At the HSE06 level, cubic Ca₂MnTeO₆ (#225) (remark: not the ground state) shows a D_calc of 4.768 g/cm3, a mean NN distance of 2.095 Å, a unit cell dimension a of 7.936 Å and an average Ca-site bond length (12 nearest neighbors) of 2.807 Å. At the PBEsol level, SnGe5Si2 (R3m) shows a formation energy of 0.1 eV per atom. At the N12-SX level, rhombohedral ordered Al₀.₅Ga₀.₅Sb (#160) (superlattice with 1/1 periodicity) shows a computed bandgap energy of 1.0 eV. According to r2SCAN, KLi2Bi (Pmmn) has a directionally averaged hole effective mass (harmonic mean) of 0.255 m_e and a max. Γ phonon freq. (computed cell) of 379.6 1/cm. According to PBEsol on HSE06 bands+SOC, orthorhombic AlB₂N₃ (#44) (at p = 5 GPa) has a direction-averaged μe at 300 K of 715.5 cm2/V·s and a directionally averaged hole mobility at 300 K of 162.5 cm2/V·s. At the MS1 level, rhombohedral Ta₂Mo₃ (#166) shows a formation energy of -0.2 eV per atom. In the lab, CdSe (phase not stated) shows a band gap of 1.7 eV (bulk macrocrystals). According to HSE03, cubic CdSe (#225) has a computed bandgap energy of 0.2 eV. According to PBEsol, trigonal Cd₃ZnS₃Te (#156) has a Hill-averaged shear modulus GH of 16.18 GPa, a Young's modulus E in the Hill approximation of 44.25 GPa, a C11 of 75.56 GPa, a C12 of 44.70 GPa, a C13 of 40.45 GPa and a C33 of 101.9 GPa. At the PBEsol level, zincblende MgSe ((111) biaxial strain, ε = -1.2%) shows an average volume per atom of 26 A^3/atom. According to r2SCAN, monoclinic Ca₂LaYZn₂ (#6) has an electronic density of states near the Fermi level (within about 0.4 eV) of 0.926 states/eV per atom, a max. Γ phonon freq. (computed cell) of 190.5 1/cm and a ΔE_mix vs. I4mm CaLaZn and I4mm CaYZn of 15.28 meV/atom. At the vdW-DF-C09 level, trigonal PtZn₂ (#164) (remark: doubtful) shows an average electron speed at the Fermi level of 7.950 10⁵ m/s. At the PBEsol+D3(BJ)-ATM level, hexagonal CaCdNH (#186) shows an average volume per atom of 14 A^3/atom. According to PET-OMat-S (machine-learned potential), monoclinic CoPt₃ (#12) (ε_biax = +3.6% in the (001) plane, all other strains zero) has a lowest zone-center optical phonon frequency (negative if imaginary) of 66.49 1/cm. According to LDA, monoclinic CdHgZn₂Te₄ (#8) (under uniaxial strain of +1% in the [100] direction) has a computed lowest direct band-gap energy E_dir of 0.469 eV. At the r²SCAN+D3(BJ) level, tetragonal ordered In₀.₅Al₀.₅Ag₃ (#123) shows a formation energy of 0.0 eV per atom. According to PBEsol, AuPdIn2 (Pm) (remark: doubtful: it relaxed to a cell whose proportions differ from the given one's by over 8%) has an isotropic Poisson ratio (VRH) of 0.392, a polycrystalline longitudinal sound velocity of 3.392 km s⁻¹, a shear sound speed (polycrystalline) of 1.430 km s⁻¹ and a Debye temperature ΘD from the average sound velocity of 180.1 K. According to LDA, orthorhombic LaAu₂Cd₂ (#69) has a computed bandgap energy of 0.0 eV. At the r2SCAN level, rhombohedral Sr₂Pd₃In (#166) (in the Ca₂Pd₃In lattice) shows a mean NN distance of 2.858 Å and an average Sr-site bond length (16 nearest neighbors) of 3.300 Å. According to LDA, rhombohedral Sc₂CS (#160) (remark: doubtful: it includes the strain energy of another functional's geometry) has a formation energy of -1.4 eV per atom. At the PBEsol level, trigonal TaNb₅S₆ (#162) ((0001) biaxial strain, ε = +3%) (remark: without LO-TO splitting) shows an ω_max(Γ) of 380 1/cm. According to r2SCAN, monoclinic Be₂ZnCdSe₄ (#6) has an average high-frequency dielectric constant of 6.073 and a long-wavelength index of refraction (isotropic average) of 2.464. According to SevenNet-0 (machine-learned potential), rhombohedral Pb₃MgSe₂Te₂ (#160) ((10-10) biaxial strain, ε = -1%) has a lowest zone-center optical phonon frequency (negative if imaginary) of 33.49 1/cm. At the PET-OMAD-S (machine-learned potential) level, TiRhAl2 (P4/mmm) shows an average volume per atom of 15 A^3/atom. According to r²SCAN-L, orthorhombic HfTi₂N (#65) has an electronic density of states near the Fermi level (within about 0.2 eV) of 0.451 states/eV per atom and an average electron speed at the Fermi level of 3.529 10⁵ m/s. Experiment gives ZnAs (Pbca) at ambient pressure a volume of 19.49 Å³/atom (300 K, diffraction). According to r2SCAN, ZnAs (Pbca) (at 4 GPa) has an average volume per atom of 18 A^3/atom. At the PBEsol level, Ga3AlN3P (R3m) (+2% biaxial strain in the (0001) plane, other dimensions held) shows a strain energy Es of 11.58 meV/atom and a direction-averaged in-plane stress σip (positive for tension) of 6.874 GPa. According to r2SCAN, AgTlS (Pnma) has a Hill-averaged shear modulus GH of 10.78 GPa, a Young's modulus E in the Hill approximation of 29.24 GPa, an isotropic Poisson ratio (VRH) of 0.356, a polycrystalline longitudinal sound velocity of 2.482 km s⁻¹ and a shear sound speed (polycrystalline) of 1.172 km s⁻¹. According to r2SCAN, tetragonal Rb₂MgSiO₄ (#121) has a lowest zone-center optical phonon frequency (negative if imaginary) of -53.31 1/cm. According to PBEsol, cubic NbCo₂Cu (#225) has a lowest zone-center optical phonon frequency (negative if imaginary) of 210.0 1/cm. At the PET-MAD-S 1.6 (machine-learned potential) level, tetragonal CaTiV₂O₈ (#119) shows a lowest zone-center optical phonon frequency (negative if imaginary) of 75.19 1/cm. According to LDA, TiNb (I4/mmm) has a computed bandgap energy of 0.0 eV. According to PET-OMAD-S (machine-learned potential), trigonal Ti₃Mo₂Ge₃C₈ (#156) has a C44 of 42.62 GPa, an isotropic Poisson ratio (VRH) of 0.339, a polycrystalline longitudinal sound velocity of 6.974 km s⁻¹, a shear sound speed (polycrystalline) of 3.445 km s⁻¹ and a Debye temperature ΘD from the average sound velocity of 495.7 K.